First-principles data

Task: estimate the PBEsol result for ZrPt3Si4 (Pm).
Answer: calculated band gap 0.0 eV

Task: estimate the PBEsol result for MoWO6 (Amm2).
Answer: volume 14 Å³ per atom

Q: What does PBE give for Ta2S5 (Pmm2)?
A: The energy of formation is -0.6 eV per atom.

Q: What does SevenNet-0 (machine-learned potential) give for BeZnO2 (P3m1)?
A: The energy of formation is -2.0 eV per atom.

Task: estimate the PET-OMat-S (machine-learned potential) result for CdHgSSe (P3m1) (uniaxially strained by +1.5% along [11-20]).
Answer: energy relative to the unstrained cell 0.859 meV/atom and uniaxial stress, positive in tension 0.647 GPa

Q: What does r2SCAN+rVV10 give for Al2InGaSe6 (R3)?
A: The hole mass (harmonic mean over directions) is 0.525 m_e.

Task: estimate the PBE+D3(BJ) result for ZrSnS3Te (P3m1) ((0001) biaxial strain, ε = -1.5%).
Answer: lattice constant a 3.664 Å, lattice constant c 24.42 Å, density 5.074 g/cm³, mean distance to the nearest neighbour 2.625 Å, shortest distance from Te to its first shell of neighbours 2.909 Å and longest distance from Te to its first shell of neighbours 2.940 Å

Task: estimate the WC result for MgZnSe2 (P4/mmm) (+4.5% shear strain between [110] and [001]).
Answer: calculated band gap 0.0 eV

Q: What does LDA give for LiAg2CuSe2 (P-6m2) (remark: doubtful: it includes the strain energy of another functional's geometry)?
A: The energy of formation is -0.3 eV per atom.

Q: What does MACE-MPA-0 (machine-learned potential) give for Fe3NiB4 (Imm2) (-1% uniaxial strain along [001])?
A: The energy relative to the unstrained cell is 0.863 meV/atom and the uniaxial stress, positive in tension is -3.568 GPa.

Q: What does r2SCAN give for marcasite RuP2 (uniaxially strained by +3% along [100])?
A: The lattice constant a is 5.265 Å, the lattice constant b is 5.865 Å, the lattice constant c is 2.867 Å, the density is 6.115 g/cm³, the mean distance to the nearest neighbour is 2.297 Å and the shortest distance from Ru to its first shell of neighbours is 2.362 Å.
Measurements on RuP2 (Pnnm) find a = 5.117, b = 5.891, c = 2.871 Å (diffraction, on the paper's own axes). Measurements on unstrained RuP2 (loellingite, Pnnm) find a density of 6.26 g/cm³ (298 K).

Q: What does vdW-DF2 give for In2GaAlP4 (R3m) (-1.2% uniaxial strain along [11-20])?
A: The hole mass (harmonic mean over directions) is 0.200 m_e.

Q: What does r2SCAN+rVV10 give for TiSSe (P6_3mc) (remark: doubtful)?
A: The density of states within about 0.2 eV of the Fermi level is 0.137 states/eV per atom.

Q: What does HSE06@PBE give for Cd3F2Br2Cl2 (Fmmm) (uniaxially strained by +2% along [010])?
A: The calculated smallest direct gap is 3.473 eV.

Q: What does SevenNet-l3i5 (machine-learned potential) give for NiFe (Pm-3m) (remark: without LO-TO splitting)?
A: The top optical phonon is 253 cm⁻¹.

Q: What does r2SCAN give for Ba2HfPbO6 (P4/mmm) (+2.4% uniaxial strain along [001])?
A: The volume is 15 Å³ per atom.

Q: What does MACE-MPA-0 (machine-learned potential) give for ZrTiGe2S8 (Immm)?
A: The lowest optical phonon at the zone centre (negative if imaginary) is -39.51 cm⁻¹.

Q: What does GW (G₀W₀@PBE) give for InAlN2 (P3m1)?
A: The calculated smallest direct gap is 1.373 eV.
In the lab, Al0.5In0.5N (alloy, wurtzite, P63mc) shows an optical gap of 2.56 eV (film, sputtered on sapphire, degenerate n-type 10^20-10^21 cm-3, Burstein-Moss shifted).

Task: estimate the PBEsol result for B2NP (R3m).
Answer: elastic constant C44 181.9 GPa

Task: estimate the WC result for Ba2ZrSnO6 (P4/mmm).
Answer: calculated smallest direct gap 2.197 eV
Experimentally, BaZr0.5Sn0.5O3 (alloy, Pm-3m) has a band gap of 4.2 eV (UV-vis diffuse reflectance at room temperature).

Task: estimate the r2SCAN+SOC result for ZnTiRh2 (Fm-3m).
Answer: energy of formation -0.9 eV per atom

Task: estimate the PBEsol result for K2ClBr (R-3m).
Answer: mean electron mass 0.40 electron masses

Q: What does PBEsol give for Sn3N4 (P31c)?
A: The lowest optical phonon at the zone centre (negative if imaginary) is 57.73 cm⁻¹.

Q: What does PBE give for cubic CsPbI3 (remark: without LO-TO splitting)?
A: The top optical phonon is 67 cm⁻¹.

Q: What does PET-OMAD-S (machine-learned potential) give for YRh3C (Pm-3m)?
A: The lowest optical phonon at the zone centre (negative if imaginary) is 134.0 cm⁻¹.

Q: What does r2SCAN give for CoZr3Ni2Si3 (P3m1)?
A: The volume is 17 Å³ per atom.

Q: What does PET-OMat-S+D3(BJ) (machine-learned potential) give for Sc4InGaN6 (C2/m) ((001) biaxial strain, ε = -4.5%)?
A: The volume is 11 Å³ per atom.

Task: estimate the PBE result for BiSbSeTe2 (Imm2) (remark: doubtful: it includes the strain energy of another functional's geometry).
Answer: energy of formation 0.0 eV per atom

Task: estimate the PET-OMat-S (machine-learned potential) result for Al2In2BiAs2Sb (Pmm2) (uniaxially strained by -3% along [010], zero transverse strain).
Answer: energy relative to the unstrained cell 7.354 meV/atom and uniaxial stress, positive in tension -2.583 GPa

Q: What does HSE06 give for a sheet of MoS2 (ε_biax = +1.5% in plane)?
A: The electron affinity is 4.3 eV.

Task: estimate the PBEsol result for VO2(R) (uniaxially strained by -1.2% along [001]).
Answer: density of states within about 0.2 eV of the Fermi level 0.522 states/eV per atom, spin polarisation near the Fermi level 84.20 %, largest spin moment on one atom 0.900 μB, energy relative to the unstrained cell 1.561 meV/atom and uniaxial stress, positive in tension -4.266 GPa

Q: What does RPBE give for Al3SbAs2 (P3m1)?
A: The mean electron mass is 0.11 electron masses.